DFT results

At the GGA-PBEsol level, a (112̄0)-oriented surface of Ca1 Ge2 Mg1 Si2 (space group R3m) (film thickness 5.8 Å) shows a mean NN distance of 2.553 Å, a distance between the top and bottom atomic planes of the slab of 4.444 Å and a shortest interatomic distance of 2.366 Å. According to GGA-PBEsol, a neutral Nb antisite on the Hf site (Nb_Hf) in a sheet of hafnium niobium sulfide HfNbS₄ (biaxial strain ε_∥ = +1%, cell size 36 atoms) has an E_vac − E_F of 5.52 eV. At the GGA-PBE level, the lead lanthanum niobium sulfide Pb₂LaNbS₆ (space group Pmm2) (remark: doubtful: the gap is so narrow that the bands may be inverted) shows a directional harmonic mean hole mass ⟨1/m_h*⟩⁻¹ of 0.874 m₀. According to revPBE+D3, a (110)-oriented surface of rutile germanium(IV) oxide (film thickness 6.3 Å) has an electron affinity (EA) of 6.09 eV. As measured, bulk HgTe (F-43m) has a band gap of 0.0 eV (300 K). According to r²SCAN, a (110)-oriented surface of mercury(II) telluride (HgTe) (space group F4̄3m) (film thickness 9.2 Å) has a computed energy gap of 0.98 eV. At the r²SCAN level, a neutral Si antisite on the Zr site (Si_Zr) in reidite (zirconium(IV) silicate) (24-atom simulation cell, with respect to the elemental phases) (remark: doubtful: it includes the strain energy of another functional's geometry) shows a formation energy of 6.94 eV. At the GGA-PBE level, a (100)-oriented surface of alpha-diplatinum silicide (film thickness 9.9 Å) shows a surface formation energy of 1.51 J/m². According to LDA, the (11-20) surface of CdZrCSe (space group P3m1) (8.0 Å film) has an electron affinity (EA) of 3.84 eV. According to HSE06@PBE, a (112̄0)-oriented surface of cadmium zinc telluride CdZnTe₂ (space group P3m1) (film thickness 9.0 Å) has an ionization potential of 5.87 eV. According to GGA-PBE, a (0001)-oriented surface of Fe-Ni compound Fe₃Ni₂ (space group R3̄m) (film thickness 4.1 Å) has a surface formation energy of 2.19 J/m². At the GGA-PBE level, Mg on the Al site (Mg_Al) in aluminum vanadium arsenide Al₃V₂As₃ (space group R32) (16.7% Mg doping) shows a density of states N(E) averaged over approximately E_F ± 0.4 eV of 0.588 states/eV per atom, an electron spin polarization in an energy window around E_F of -4.47 %, a total spin moment per cell of 5.198 Bohr magnetons and a max. atomic spin moment m_s of 1.250 Bohr magnetons. According to GGA-PBEsol, a (112̄0)-oriented surface of Co-Ag-Cu compound CoAgCu (space group P3m1) (film thickness 6.6 Å) (remark: not the ground state) has a density of states N(E) averaged over approximately E_F ± 0.2 eV of 0.868 states/eV per atom, an electron spin polarization in an energy window around E_F of -61.40 % and a max. atomic spin moment m_s of 1.785 Bohr magnetons. According to GGA-PBE, a (100)-oriented surface of Ge2 Hf1 Si2 Ti1 (space group C2) (film thickness 4.4 Å) (remark: doubtful: it includes the strain energy of another functional's geometry) has a surface formation energy of 1.28 J/m². When Hf0.5Zr0.5O2 (orthorhombic Pca2_1 (ferroelectric), Pca21) is measured, the static permittivity is 32 (film, 10 nm, 300 K, capacitance-electric field measurement). At the GGA-PBE level, HfZrO4 (space group Pban) shows a total (electronic + ionic) dielectric constant of 158.1. At the GGA-PBEsol level, Cd3 Na2 S3 Se1 (space group R3m) shows an enthalpy of formation of -0.69 eV/atom. At the GGA-PBE level, neutral H at an interstitial site (Hᵢ) in hafnium niobium oxide Hf₃NbO₈ (space group Pmm2) (supercell of 24 atoms) shows a largest atomic shift in the host crystal of 0.618 Å.